Simulation summary

We ran r2SCAN meta-GGA on Li2CdI4 (P-42m) and found that its electron band mass is 0.33 m_0.

We ran OFR2 on TiVZn4 (P4/mmm) and found that its cell volume per atom is 13.9 Å³ per atom.

When orthorhombic Mg₃Y₆Al₂In (Immm, No. 71) (strained +3% in shear between [010] and [001]) is calculated with HSE06 hybrid DFT, the average DOS within approximately ±0.4 eV of the Fermi level is 0.469 states/eV per atom, the strain energy is 4.588 meV/atom and the shearing stress is 1.926 GPa.

When monoclinic Ca₆SeTeS₄ (C2, No. 5) is calculated with r2SCAN meta-GGA, the formation energy is -2.32 eV atom⁻¹.

We ran DD-RSH-CAM on wurtzite-derived Mg₂SbN₃ and found that its theoretical Eg is 3.30 eV.

We ran N12 on tetragonal In₄SnS₃ (I4/mmm, No. 139) and found that its cell volume per atom is 23.1 Å³ per atom.

When orthorhombic ZrTiAu (Imma, No. 74) is calculated with HISS, the theoretical Eg is 0.00 eV.

We ran GGA-PBEsol on tetragonal Li₂AgPS₄ (I4̄2m, No. 121) and found that its lowest Γ-point phonon frequency excluding acoustic modes (imaginary reported as negative) is 50.02 cm-1, its direction-averaged optical dielectric constant is 5.619, its n_avg (long-wavelength limit, mean over directions) is 2.370 and its extraordinary minus ordinary refractive index is -0.231.

When tetragonal AgInGeO₄ (I4̄, No. 82) is calculated with HSE06 hybrid DFT, the formation energy is -1.28 eV atom⁻¹.

When trigonal Sn₅C (P3m1, No. 156) is calculated with HSE12s, the theoretical Eg is 0.00 eV.

We ran r2SCAN meta-GGA on cubic BaSrCaWO₆ (F4̄3m, No. 216) (constrained to the BaSrCaSeO₆ lattice) and found that its theoretical direct gap Eg,dir is 3.447 eV.

We ran GGA-PBEsol on Cs2MnF2Cl4 (I4/mmm) and found that its cell volume per atom is 26.8 Å³ per atom.

When tetragonal Ca₂SiTe₄ (I4̄2m, No. 121) is calculated with GGA-PBEsol, the cell volume per atom is 39.0 Å³ per atom.

We ran DFT-LDA on tetragonal FePtNi (I4mm, No. 107) (+1.6% equibiaxial strain in (110)) and found that its total magnetic moment per atom is 1.18 μ_B/atom.

We ran r2SCAN meta-GGA on orthorhombic Mg₂CdZnS₄ (Amm2, No. 38) and found that its maximum zone-centre vibrational frequency of the computational cell is 362.1 cm-1.

When rhombohedral Zr₆CN₅ (R32, No. 155) is calculated with PET-OMat-S (machine-learned potential), the arithmetic mean of the Voigt and Reuss shear moduli is 88.48 GPa, the modulus of elasticity (Hill average) is 232.4 GPa, the C11 is 355.1 GPa, the C12 is 131.8 GPa, the C13 is 97.25 GPa and the C33 is 516.7 GPa.

When A15 V₃Al (uniaxially strained by +0.75% along [110]) is calculated with r2SCAN meta-GGA, the total magnetic moment per atom is 0.00 μ_B/atom.

When orthorhombic BaPdSb₂ (Cmcm, No. 63) is calculated with HSE06 hybrid DFT (remark: doubtful), the average DOS within approximately ±0.2 eV of the Fermi level is 0.286 states/eV per atom.

When monoclinic SrGa₄O₇ (C2/c, No. 15) (+1.5% strain along the [010] axis, no transverse cell relaxation) is calculated with r2SCAN meta-GGA, the εs is 9.5.

We ran r2SCAN meta-GGA on rhombohedral Sc₂SiTe (R3̄m, No. 166) (-1% equibiaxial strain in (101̄0)) and found that its lowest Γ-point phonon frequency excluding acoustic modes (imaginary reported as negative) is 138.5 cm-1.

We ran HSE06 hybrid DFT on hexagonal WN (P6̄2m, No. 189) and found that its theoretical Eg is 0.00 eV.

In the lab, MgS (Fm-3m) shows a bulk modulus of 78.9 GPa. We ran GGA-PBEsol on tetragonal MgS (P4₂/mnm, No. 136) and found that its bulk modulus K is 52 GPa.

We ran HSEsol on tetragonal MnFeZn₄ (P4/mmm, No. 123) (remark: doubtful) and found that its cell volume per atom is 13.8 Å³ per atom.

We ran TASK on PdO2F2 (P-1) and found that its theoretical Eg is 1.31 eV.

When orthorhombic MoNiGa (Imma, No. 74) is calculated with GGA-PBEsol, the polycrystalline longitudinal sound velocity is 6.283 km s⁻¹, the aggregate shear-wave velocity VS is 3.437 km s⁻¹ and the ΘD (elastic) is 487.8 K.

Experimentally, unstrained Al4CO4 (Cmc21) has a volume of 12.46 Å³/atom (diffraction). When orthorhombic Al₄CO₄ (Cmc2₁, No. 36) (uniaxially strained by +1.5% along [001]) is calculated with HSE06 hybrid DFT, the cell volume per atom is 12.5 Å³ per atom.

We ran HSE06 hybrid DFT on rhombohedral NaAsTe₂ (R3m, No. 160) and found that its theoretical Eg is 1.01 eV.

We ran GGA-PBEsol on W3Mn (Cmmm) and found that its bulk modulus K is 294 GPa.

We ran GGA-PBEsol on Mg2Y2Cu2As3P (Cm) and found that its lowest Γ-point phonon frequency excluding acoustic modes (imaginary reported as negative) is 58.76 cm-1.

When cubic HfPtSi (F4̄3m, No. 216) is calculated with r2SCAN meta-GGA, the hole conductivity effective mass (directional harmonic mean) is 0.401 m_0.

When tetragonal CdAl₂O₄ (P4̄2m, No. 111) is calculated with GGA-PBEsol, the electron band mass is 0.34 m_0.

When cubic Mn₃Ni (Pm3̄m, No. 221) is calculated with GGA-PBEsol (remark: doubtful), the ρ is 9.041 g/cm3, the mean nearest-neighbour (NN) spacing is 2.439 Å, the cell length a is 3.450 Å and the mean bond length between the Ni site and its 12 nearest neighbours is 2.439 Å.